Computed values

Al₂GaP₃ (space group Cm) by revPBE (remark: doubtful: it includes the strain energy of another functional's geometry) -> ΔE_f -0.56 eV per atom
Hf3Nb2Mo3N8 (space group Pm) by rVV10 (remark: doubtful: it includes the strain energy of another functional's geometry) -> ΔE_f -0.92 eV per atom
CrP (space group F-43m) by MACE-MPA-0 (machine-learned potential) -> ΔE_f 0.05 eV per atom; vs measured: CrP (Pnma): formation enthalpy -124 kJ/mol (give or take 0.044, at 298 K, by chemical transport)
CsPbI₂Br perovskite (space group P4/mmm) by GGA-PBEsol -> ΔE_f -1.23 eV per atom
B2 ZnAu by r2SCAN meta-GGA -> ΔE_f -0.22 eV per atom; vs measured: formation enthalpy -46.1 kJ/mol, or -0.239 eV/atom (298 K)
Ca₃Ni₄Ge₄ (space group I-43m) by GGA-PBE -> ΔE_f -0.55 eV per atom
MgCdHg2Se4 (space group Pmm2) by r2SCAN meta-GGA -> ΔE_f -0.67 eV per atom
NaPbAs (space group P42/mmc) by SevenNet-0 (machine-learned potential) -> ΔE_f -0.09 eV per atom
Ru₃Ga (space group I4/mmm) by GGA-PBEsol -> ΔE_f 0.01 eV per atom
Pb₂TiSnO₆ (space group Amm2) by revPBE (remark: doubtful: it includes the strain energy of another functional's geometry) -> ΔE_f -1.68 eV per atom
HfZr (space group R-3m) by r2SCAN meta-GGA -> ΔE_f 0.08 eV per atom
Al₂SeS (space group R3m) by PBE+D3(BJ) -> ΔE_f -0.78 eV per atom
NiAgCo₂ (space group P4/mmm) by MACE-MPA-0 (machine-learned potential) -> ΔE_f 0.34 eV per atom
GaB₄P₅ (space group Cm) by PET-OMAD-S (machine-learned potential) -> ΔE_f -0.33 eV per atom
NbRuCN (space group P3m1) by GGA-PBEsol -> ΔE_f -0.21 eV per atom
SnGeO4 (space group Cmmm) by GGA-PBE -> ΔE_f -1.58 eV per atom
FeTeSe (space group Pmn2₁) by AM05 (remark: doubtful: it includes the strain energy of another functional's geometry) -> ΔE_f -0.28 eV per atom
SnSSe (space group P3m1) by PBE+D3(BJ) -> ΔE_f -0.45 eV per atom
Nb₃Ti₂Ge₃ (space group P6₃/mcm) by GGA-PBE (remark: doubtful: it includes the strain energy of another functional's geometry) -> ΔE_f -0.53 eV per atom
NiSn₄ (space group Ccce) by MACE-MPA-0 (machine-learned potential) -> ΔE_f -0.11 eV per atom
LaNi₂P₂ (space group I4/mmm) by RPBE (remark: doubtful: it includes the strain energy of another functional's geometry) -> ΔE_f -0.93 eV per atom
Sn₄S₅Se₃ (space group Cm) by MACE-MPA-0 (machine-learned potential) -> ΔE_f -0.38 eV per atom
In₃GaP₄ (space group P-43m) by DFT-LDA -> ΔE_f -0.25 eV per atom
InGa₃P₂Sb₂ (space group R3m) by DFT-LDA -> ΔE_f -0.19 eV per atom